Simulation summary

chalcopyrite ZnGeAs2 [I-42d]
functional: PET-OMAD-S (machine-learned potential)
volume per atom: 22.4 Å3/atom
experiment: volume 22.40 Å³/atom (diffraction)

orthorhombic CdClCs2F3 [Immm, orthorhombic]
functional: SevenNet-l3i5 (machine-learned potential)
volume per atom: 26.4 Å3/atom

half-Heusler PtSbY
functional: r²SCAN
volume per atom: 23.8 Å3/atom
experiment: volume 23.05 Å³/atom (diffraction)

orthorhombic HfO4V [Cmmm, orthorhombic]
functional: PBE
volume per atom: 11.4 Å3/atom